Task: estimate the r2SCAN result for La₂Rh₄GaSn₃ (C222, No. 21).
Answer: cell parameter a 6.307 Å, cell length b 6.309 Å and c-axis length 10.63 Å

Q: What does HLE17 give for the (11-20) surface of Ag2PdSn (P-6m2) (7.5 Å film)?
A: The computed Eg is 0.00 eV.

Task: estimate the MACE-MPA-0 (machine-learned potential) result for ordered Hf₀.₇₅Zr₀.₂₅O₂ (I4̄2m, No. 121).
Answer: V/N 11.4 Å³/atom

Task: estimate the PET-MAD-S 1.6 (machine-learned potential) result for the (100) surface plane of Sn₃Ge₄ (C2/m, No. 12) (14.1 Å slab, dangling bonds saturated with H).
Answer: excess energy per unit surface area vs. the bulk and free H₂ molecules 0.505 J/m^2

Task: estimate the HSE06 result for BaFeS2O8 (P-3).
Answer: computed HOMO-LUMO gap 3.917 eV and largest on-site spin moment 3.633 μ_B

Q: What does LDA give for the (100) surface plane of MgAl₂GeN₄ (I4̄2m, No. 121) (film thickness 11.3 Å) (remark: doubtful: it includes the strain energy of another functional's geometry)?
A: The surface energy γ is 3.81 J/m^2.

Q: What does MACE-MPA-0 (machine-learned potential) give for the point defect Rb_{Sr} in Sr₂Cu₃O₅ (Cmmm, No. 65) (1 in every 8 substituted)?
A: The substitutional energy is 3.78 eV.

Q: What does WC give for the point defect C_{N} (site 1 of 3) in Ta₃V₂N₅ (P6̄m2, No. 187) (1 in every 20 substituted)?
A: The near-Fermi-level density of states (DOS, window half-width ≈ 0.4 eV) is 0.254 states/eV per atom.

Q: What does rSCAN give for Hf₃Cu₄Ge₂ (P6̄2m, No. 189) (remark: doubtful: it includes the strain energy of another functional's geometry)?
A: The heat of formation is -0.47 eV atom⁻¹.

Q: What does N12-SX give for the (001) surface of KCN (Pmmn) (15.8 Å film)?
A: The electron affinity χ is 1.00 eV.

Q: What does r2SCAN give for the (110) surface plane of Fe₅Al₄Si (P4/mmm, No. 123) (film thickness 8.0 Å)?
A: The net spin moment is 0.91 Bohr magnetons per atom.

Q: What does HSE06 give for the point defect Va_{Ga}[0] in BaAu₂AgGa (I4̄m2, No. 119) (25-atom host supercell, chemical potentials taken from the elemental phases) (remark: doubtful: it includes the strain energy of another functional's geometry)?
A: The E_form is 0.76 eV.

Task: estimate the optPBE-vdW result for Ti₂TaZn₆ (P6/mmm, No. 191) (remark: doubtful: it includes the strain energy of another functional's geometry).
Answer: heat of formation -0.09 eV atom⁻¹

Task: estimate the PBEsol result for the point defect Si_{Al} in TiMo₅Al₂ (P4̄m2, No. 115) (1 in every 8 substituted).
Answer: near-Fermi-level density of states (DOS, window half-width ≈ 0.4 eV) 0.590 states/eV per atom

Task: estimate the PBEsol result for the (010) surface of Rb2NaMnO4 (P21/m) (8.9 Å film).
Answer: electron affinity χ 2.73 eV

Task: estimate the PBEsol result for the point defect Zn_{Ga} in ScIrGa (Pnma, No. 62) (1 in every 8 substituted).
Answer: near-Fermi-level density of states (DOS, window half-width ≈ 0.4 eV) 0.537 states/eV per atom

Task: estimate the r²SCAN+D4 result for the (110) surface of Ba8ZnGa2 (C2/m) (11.0 Å film).
Answer: surface energy γ 0.47 J/m^2

Q: What does r2SCAN give for Sc₂FeRuCo₄C₂ (I4/mmm, No. 139)?
A: The net spin moment is 0.41 Bohr magnetons per atom.

Task: estimate the TASK result for the point defect Va_{Zr}[0] in SrBi₂ZrO₆ (R3, No. 146) (periodic cell with 40 atoms) (remark: doubtful).
Answer: computed widest gap in the density of states around EF 2.102 eV

Task: estimate the OFR2 result for Na₆TeSeH₂ (Fm3̄m, No. 225).
Answer: V/N 18.7 Å³/atom

Task: estimate the LDA result for the (110) surface plane of B1 PbS (film thickness 10.4 Å) (remark: doubtful: it includes the strain energy of another functional's geometry).
Answer: surface energy γ 0.64 J/m^2

Task: estimate the r2SCAN result for the point defect Fᵢ[0] in MgVF₆ (R3̄, No. 148) (periodic cell with 32 atoms).
Answer: greatest distance moved by any host atom 1.084 Å

Task: estimate the r²SCAN+D3(BJ) result for the point defect Nᵢ[0] in Y₃PdAuAgIn₃ (P3, No. 143) (periodic cell with 27 atoms).
Answer: near-Fermi-level density of states (DOS, window half-width ≈ 0.4 eV) 0.390 states/eV per atom

Task: estimate the r²SCAN+D3(BJ) result for a sheet of Hf2S3Se (Pm) (1 layer).
Answer: cleaving energy 0.33 J/m^2

Task: estimate the r²SCAN+SOC result for the (010) surface plane of Mo₂Si₃C₅ (Imm2, No. 44) (film thickness 7.6 Å) (remark: doubtful: it includes the strain energy of another functional's geometry).
Answer: surface energy γ 1.41 J/m^2

Q: What does HSE06 give for the (100) surface plane of ordered Cd₀.₈Hg₀.₂Te (I4̄m2, No. 119) (film thickness 9.2 Å)?
A: The computed Eg is 1.89 eV.
Experiment gives bulk Cd0.8Hg0.2Te (alloy, F-43m) a band gap of 1.05 eV (300 K, optical transmission).

Task: estimate the r²SCAN+SOC result for As substituting for Si in MgLaPdSi2 (I-4m2) (1 in 10) (remark: doubtful: it includes the strain energy of another functional's geometry).
Answer: substitutional energy -0.72 eV

Q: What does r2SCAN give for Bi₆Se₄S₂Te₃ (P1̄, No. 2)?
A: The hole effective mass (harmonic mean over directions) is 0.749 m₀.

Q: What does r2SCAN give for Ir substituting for V in D022 VAl3 (I4/mmm) (1 in 9)?
A: The near-Fermi-level density of states (DOS, window half-width ≈ 0.4 eV) is 0.271 states/eV per atom.

Task: estimate the PBEsol result for a film with its surfaces parallel to the (100) planes of SrFeCoSi₂ (≈12 Å thick, Sr → Ba substitution at the outermost Sr sites).
Answer: work function Φ 3.46 eV

Task: estimate the LDA result for the (101̄0) surface plane of K₂NbCl₆ (P3̄m1, No. 164) (film thickness 11.9 Å) (remark: doubtful: it includes the strain energy of another functional's geometry).
Answer: surface energy γ 0.15 J/m^2

Task: estimate the PBEsol result for LaRhPdGa₂ (P4/nmm, No. 129).
Answer: bulk modulus B0 119 GPa